First-principles data

* MoVS$_4$ (molybdenum vanadium sulfide) [P$\bar{6}$m2, hexagonal], under biaxial strain of -2.4% in the (0001) plane: PBE+D3(BJ) total magnetic moment per atom 0.10 Bohr magnetons per atom
* K$_2$PtC$_2$ (potassium platinum carbide) [P$\bar{3}$m1, trigonal], uniaxial ε_[11$\bar{2}$0] = +3%, ε$_⊥$ = 0: PBE computed lowest direct bandgap 0.893 eV
* Ag$_2$CO$_3$ [C2/m, monoclinic], at the lattice parameters of Na$_2$CO$_3$: HSE06@PBE computed lowest direct bandgap 2.464 eV
* GaAlSb$_2$ (gallium aluminum antimonide) [P$\bar{4}$m2, tetragonal]: PET-OMat-S (machine-learned potential) V/N 30.1 A^3/atom
* Co-Fe-Tl compound Co$_2$FeTl [Fm$\bar{3}$m, cubic]: PBEsol average electron speed at the Fermi level 5.080 10⁵ m/s, max. atomic spin moment m$_s$ 2.804 μ_B
* ScGaIn$_2$N$_4$ (scandium gallium indium nitride) [P$\bar{4}$2m, tetragonal]: PBEsol low-frequency dielectric constant 12.5
* BaSrZr$_2$Te$_6$ (barium strontium zirconium telluride) [P$\bar{6}$m2, hexagonal]: PET-OMat-S (machine-learned potential) V/N 34.4 A^3/atom
* Sn$_5$CdO$_6$ (tin cadmium oxide) [P4mm, tetragonal], under 4 GPa: PBE+D3(BJ) V/N 15.8 A^3/atom
* ZnSnO2 [P4mm]: PBE+D3(BJ) V/N 16.8 A^3/atom
* Nb-Cu-Al compound Nb$_2$CuAl [Pmmm, orthorhombic], under biaxial strain of -1% in the (001) plane: PBEsol lowest zone-center optical phonon frequency (negative if imaginary) 116.7 cm^-1
* α-WO$_3$ [P4/nmm, tetragonal], under biaxial strain of -1.5% in the (110) plane: PBE lowest zone-center optical phonon frequency (negative if imaginary) -219.2 cm^-1
* Ir-Co-Ni-Al compound IrCoNiAl$_3$ [P3m1, trigonal]: PBEsol total magnetic moment per atom 0.03 Bohr magnetons per atom
* KBiRu$_2$O$_6$ (potassium bismuth ruthenium oxide) [P4/mmm, tetragonal]: PBE D(E) averaged from about 0.2 eV below to about 0.2 eV above E$_F$ 0.515 states/eV per atom
* ZnCdAsCl [R3m, rhombohedral], under 2 GPa: AM05 computed E$_{gap}$ 0.00 eV
* HfZrO4 [Pc], at 8 GPa: PBEsol V/N 11.0 A^3/atom
* NaNbO$_3$ (sodium niobium oxide) [R3c, rhombohedral]: r2SCAN lowest zone-center optical phonon frequency (negative if imaginary) 100.7 cm^-1
* HfS$_2$ (hafnium sulfide) [P$\bar{3}$m1, trigonal], at the lattice parameters of NbS$_2$: LDA (VWN) D(E) averaged from about 0.2 eV below to about 0.2 eV above E$_F$ 0.145 states/eV per atom
* tetragonal RuNb: SevenNet-0 (machine-learned potential) lowest zone-center optical phonon frequency (negative if imaginary) -38.15 cm^-1
* GaAl2As2P [Cm], +1.2% uniaxial strain along [100]: GFN1-xTB (tight binding) V/N 22.2 A^3/atom
* Cs3RbClI3 [R-3m], +2% biaxial strain in the (10-10) plane, other dimensions held: MACE-MPA-0 (machine-learned potential) strain-induced change in total energy 2.760 meV atom⁻¹, average in-plane stress (tensile positive) 0.452 GPa
* PbZnO$_2$ (lead zinc oxide) [P4/nmm, tetragonal], ε$_{biax}$ = +3% in the (001) plane, all other strains zero: PBEsol average distance from each atom to its closest neighbor 2.204 Å, shortest Pb nearest-neighbour distance 2.349 Å, longest center-to-vertex distance in the Pb coordination polyhedron 2.349 Å
* W4SeS7 [R3m]: PBE+D3(BJ) length of lattice vector a 6.343 Å, c-axis lattice parameter 18.29 Å, calculated density 8.117 g cm⁻³, average distance from each atom to its closest neighbor 2.418 Å, shortest W nearest-neighbour distance 2.408 Å, longest center-to-vertex distance in the W coordination polyhedron 2.530 Å
* Hf$_2$CN [Pmmn, orthorhombic], under biaxial strain of -1.6% in the (100) plane: PBE length of lattice vector a 3.288 Å, b 4.521 Å, c-axis lattice parameter 6.424 Å, calculated density 13.32 g cm⁻³, average distance from each atom to its closest neighbor 2.260 Å, shortest N nearest-neighbour distance 2.261 Å
* Co-Ag-Zn compound CoAgZn$_2$ [P4/mmm, tetragonal], under biaxial strain of +1% in the (001) plane: PBE lowest zone-center optical phonon frequency (negative if imaginary) 94.03 cm^-1
* LiSrGaP$_2$ (lithium strontium gallium phosphide) [I$\bar{4}$m2, tetragonal], uniaxial [110] strain of +1%: HSE06@PBE computed lowest direct bandgap 1.543 eV
* tetragonal ZnF$_2$, uniaxial [100] strain of +1.6%: PBEsol conduction-band effective mass 0.43 m_e
* WS$_2$ (tungsten sulfide) [Fd$\bar{3}$m, cubic], at the lattice parameters of SnS$_2$: r2SCAN polycrystalline shear modulus in the Voigt-Reuss-Hill approximation 12.70 GPa, Hill Young's modulus E$_H$ 21.36 GPa, elastic constant C$_{11}$ 31.27 GPa, elastic constant C$_{12}$ -7.54 GPa, elastic constant C$_{44}$ 9.51 GPa, polycrystalline Poisson's ratio ν (Hill average) -0.159 [observed: WS2 (P63/mmc): Young's modulus = 302.4 GPa (monolayer)]
* monoclinic Ga$_2$S$_3$ [Cc, monoclinic]: PBEsol length of lattice vector a 11.10 Å, b 6.380 Å, c-axis lattice parameter 6.999 Å, calculated density 3.687 g cm⁻³, average distance from each atom to its closest neighbor 2.248 Å, conventional unit cell angle β 121.0 ° [observed: a = 11.127, b = 6.412, c = 7.038 Å (monoclinic alpha'-Ga2S3, 300 K, powder XRD, on the paper's own axes), density = 3.7 g/cm³ (monoclinic, 298 K)]
* Ni-Fe compound NiFe [C2/m, monoclinic]: PBE V/N 11.3 A^3/atom [observed: NiFe (P4/mmm): volume = 11.49 Å³/atom (diffraction)]
* In$_2$SeS [P$\bar{6}$m2, hexagonal]: PBE+D3(BJ) lowest zone-center optical phonon frequency (negative if imaginary) 18.90 cm^-1
* FeNiB2 [P21/m]: rVV10 computed E$_{gap}$ 0.00 eV
* SiO2 [P6222], -3.6% uniaxial strain along [1-100]: PBEsol length of lattice vector a 4.956 Å, c-axis lattice parameter 5.668 Å, calculated density 2.433 g cm⁻³, average distance from each atom to its closest neighbor 1.613 Å, shortest O nearest-neighbour distance 1.611 Å, longest center-to-vertex distance in the O coordination polyhedron 1.617 Å [observed: unstrained SiO2 (α-quartz (high-temperature form), P6222): density = 2.52 g/cm³; unstrained SiO2 (β-quartz, P6422): a = 5, c = 5.46 Å]